Simulation summary

According to WC, CsCl-type CsF has a calculated bandgap energy of 6.1 eV. Measurements on CsF (Fm-3m) find a band gap of 10.0 eV.
According to rev-vdW-DF2, α-SnO has a mean atomic volume of 18 Å^3/atom. In the lab, it shows a volume of 17.48 Å³/atom (diffraction).
According to r2SCAN, ZrTi3O8 (C222) (remark: doubtful: it includes the strain energy of another functional's geometry) has a formation energy per atom of -3.4 eV/atom.
At the PBEsol level, GeSi5N8 (Pm) (-2.4% biaxial strain in the (100) plane) shows a calculated direct band gap of 4.349 eV.